Computed values

wurtzite zinc sulfide (P6_3mc, hexagonal), +2.4% uniaxial strain along [11-20] by DFT-LDA (remark: without LO-TO splitting) => top optical phonon 364 cm⁻¹ [lab value: unstrained ZnS (F-43m): highest zone-centre phonon = 278 cm⁻¹ (at 16 K, by Raman scattering)]
D022 niobium trialuminide (I4/mmm, tetragonal) by DFT (r2SCAN) (remark: without LO-TO splitting) => top optical phonon 367 cm⁻¹
rhombohedral gallium arsenide (GaAs) (R-3m, rhombohedral) by MACE-MPA-0 (machine-learned potential) (remark: without LO-TO splitting) => top optical phonon 219 cm⁻¹ [lab value: GaAs (F-43m): highest zone-centre phonon = 269.1 cm⁻¹ (polycrystal, 295 K, micro-Raman)]
Li2BiGaO4 (P-3m1) by MACE-MPA-0 (machine-learned potential) (remark: without LO-TO splitting) => top optical phonon 833 cm⁻¹
tetragonal GeSi3 (P-4m2, tetragonal), +3.6% biaxial strain in the (100) plane, other dimensions held by DFT (r2SCAN) (remark: without LO-TO splitting) => top optical phonon 466 cm⁻¹ [lab value: Si0.75Ge0.25 (diamond-type random alloy, Fd-3m): highest zone-centre phonon = 502 cm⁻¹ (film, 300 K, Raman scattering)]
trigonal selenium (Se) (P3_121, trigonal), +2% biaxial strain in the (0001) plane by PBE+D3(BJ) (remark: without LO-TO splitting) => top optical phonon 207 cm⁻¹ [lab value: unstrained Se (P3221): highest zone-centre phonon = 237 cm⁻¹ (Raman-active A1 mode)]
ZrRuSi2 (P4/mmm) by DFT (PBE) (remark: without LO-TO splitting) => top optical phonon 364 cm⁻¹
orthorhombic Ge7Si (Pmm2, orthorhombic) by DFT-LDA (remark: without LO-TO splitting) => top optical phonon 397 cm⁻¹
B4PN3 (P-43m) by PET-OMat-S (machine-learned potential) (remark: without LO-TO splitting) => top optical phonon 1127 cm⁻¹
VFe2Al (Fm-3m), -1.5% uniaxial strain along [001] by DFT (PBEsol) (remark: without LO-TO splitting) => top optical phonon 401 cm⁻¹
rutile GeO2 (P42/mnm), +0.5% biaxial strain in the (001) plane by PBE+D3(BJ)-ATM (remark: without LO-TO splitting) => top optical phonon 796 cm⁻¹ [lab value: unstrained GeO2 (rutile-type, P42/mnm): highest zone-centre phonon = 873 cm⁻¹ (300 K, micro-Raman spectroscopy)]
trigonal Al2CuPt (P3m1, trigonal) by SevenNet-0 (machine-learned potential) (remark: without LO-TO splitting) => top optical phonon 405 cm⁻¹
monoclinic AgCrS4Sn (P2/m, monoclinic) by PET-OMat-S (machine-learned potential) (remark: without LO-TO splitting) => top optical phonon 321 cm⁻¹
rhombohedral HgI4Pb (R-3m, rhombohedral) by r²SCAN+rVV10 (remark: without LO-TO splitting) => top optical phonon 131 cm⁻¹
SiO2 (Fd-3m), +2.4% uniaxial strain along [111] by non-SCC DFTB (tight binding) (remark: without LO-TO splitting) => top optical phonon 1264 cm⁻¹ [lab value: unstrained SiO2 (rutile (stishovite), P42/mnm): highest zone-centre phonon = 967 cm⁻¹ (Raman scattering)]
L12-ordered NiPd3 by rev-vdW-DF2 (remark: without LO-TO splitting) => top optical phonon 234 cm⁻¹